Computed values

PBE predicts that NaF (space group I4/mcm) has a formation enthalpy of -2.66 eV atom⁻¹. When NaF (NaCl type, Fm-3m) is measured, the formation enthalpy is -575 kJ/mol.
DD-r2SCANH gives NaLiSiS$_{3}$ (space group No. 33) a theoretical energy gap of 5.22 eV.
PBEsol predicts that SmGaSb2 (space group C2221) has an energy to promote an f electron to empty band states (Hubbard-I limit) of 6.1 eV.
r2SCAN predicts that Tl$_{2}$Ho$_{4}$O$_{9}$ (space group No. 12) has a calculated density of 9.88 g cm⁻³.
r2SCAN gives RbMg$_{2}$PS (space group No. 107) a calculated density of 2.50 g cm⁻³.
r2SCAN gives V2FeSi2 (space group P4/mbm) a formation enthalpy of -0.42 eV atom⁻¹.
PBEsol gives MoCoB (space group No. 62) a net spin moment of 0.00 Bohr magnetons per atom.
r2SCAN+rVV10 predicts that α-cesium antimony chloride (space group No. 164) has a volume per atom of 32.1 Å3/atom. Experiment gives Cs3Sb2Cl9 (P321) a volume of 33.68 Å³/atom (diffraction).
PBE predicts that Li2BeB (space group F-43m) has a volume per atom of 8.6 Å3/atom.
r2SCAN+U gives MnGe(BO$_{3}$)$_{2}$ (space group No. 148) a net spin moment of 0.00 Bohr magnetons per atom.
rev-vdW-DF2 predicts that SrSbSe$_{2}$F (space group No. 129) has a net spin moment of 0.00 Bohr magnetons per atom.
r2SCAN gives Na$_{5}$CoO$_{4}$F$_{2}$ (space group No. 15) a volume per atom of 13.0 Å3/atom.
r2SCAN predicts that LaRhZn2 (space group Pnma) has a formation enthalpy of -0.63 eV atom⁻¹.
r2SCAN predicts that Na3ScBr6 (space group P-31c) has a calculated density of 3.29 g cm⁻³, a decomposition energy (negative if stable) of 6 meV atom⁻¹ and a cohesive energy of the solid of 3.39 eV atom⁻¹.
r2SCAN predicts that Ni2Zn2B (space group C2/m) has a net spin moment of 0.00 Bohr magnetons per atom.
r2SCAN gives CuMnInSe$_{3}$ (space group No. 8) a theoretical smallest direct band-gap energy E$_{g}$,dir of 0.57 eV.